formula; symmetry; system; method; result; expt.
CuAu-I ordered In₀.₅Ga₀.₅As; -; -; r2SCAN+rVV10; bulk modulus K 66 GPa; -
KAgH2O2; Pm; -; GW (G₀W₀@PBE); theoretical band-gap energy 2.67 eV; -
trigonal In₂Ga₄Sb₃As₃; P3m1; -; PET-OMat-S (machine-learned potential); ΔH_f -0.19 eV/atom; -
orthorhombic ordered Ge₀.₈Si₀.₂; Imma; -2% biaxial strain in the (010) plane; DFT-PBEsol; average volume per atom 21.5 Å³/atom; -
Ru2PtCuAl2; P4/mmm; -; DFT-r2SCAN; average volume per atom 13.4 Å³/atom; -
monoclinic ordered KCl₀.₅Br₀.₅; C2/m; +6.75% shear strain between [100] and [010]; DFT-PBEsol; CBM effective mass 0.40 m_e; -
monoclinic AlBNP; Cm; +1% uniaxial strain along [001]; TPSS; density of states N(E) averaged over approximately E_F ± 0.2 eV 0.083 states/eV per atom; -
η2-AlCu; C2/m; -; DFT (LDA); average volume per atom 13.2 Å³/atom; volume = 14.03 Å³/atom (diffraction)
tetragonal HfNi₂; I4/mmm; -; DFT-PBEsol; "mass density 11.96 g/cm³; mean nearest-neighbor separation 2.622 Å; unit-cell edge length a 3.195 Å; length of lattice vector c 8.051 Å; mean Hf-site bond distance (CN = 12) 2.733 Å"; -
HfTiN2; C2; +2.4% biaxial strain in the (001) plane; DFT-PBEsol; "density of states N(E) averaged over approximately E_F ± 0.4 eV 0.396 states/eV per atom; energy relative to the unstrained structure 18.23 meV/atom; mean in-plane normal stress in the tension-positive convention 11.42 GPa"; -
tetragonal Au₄MnO₄; I4̄2m; -0.75% uniaxial strain along [001]; MACE-MPA-0 (machine-learned potential); average volume per atom 15.5 Å³/atom; -
monoclinic La₃AlO₆; Pm; -; LAK; hole eff. mass (directional harmonic avg.) 5.262 m_e; -